First-principles data

Calculations on AlTi2N [No. 194] with PBE yield an elastic constant C33 of 289.7 GPa and an elastic constant C44 of 127.8 GPa. With PBE, we obtain for a sheet of MgSn2O3 an electron effective mass of 0.89 m_0. Calculations on ilmenite-type SnMgO3 [No. 148] (2.5 GPa) with PBE yield an electron effective mass of 0.27 m_0. Calculations on zircon (ZrSiO4) (-3% uniaxial strain parallel to [110]) with PBE0@PBE yield a calculated lowest direct band-gap energy E_dir of 7.811 eV. With PBEsol, we obtain for LiBSeTe [No. 25] a D_calc of 4.628 g cm⁻³, a mean nearest-neighbor separation of 2.252 Å, a cell parameter a of 3.529 Å, a lattice constant b of 3.681 Å, a c lattice constant of 6.195 Å and a Se-site bond length averaged over the 2 nearest neighbours of 2.135 Å. When GaLiO2 (Pna21) is measured, the band gap is 5.6 eV (powder, optical band gap). With HSE06@PBE, we obtain for GaLiO2 [No. 141] a calculated lowest direct band-gap energy E_dir of 4.972 eV. With PBE, we obtain for GaCuAsBr [No. 24] (shear strain of +2.25% between the [100] and [010] directions) a strain energy per atom of 1.162 meV atom⁻¹. With BLYP, we obtain for GaScMgO4 [No. 160] (remark: doubtful: it includes the strain energy of another functional's geometry) an E_form of -2.8 eV/atom.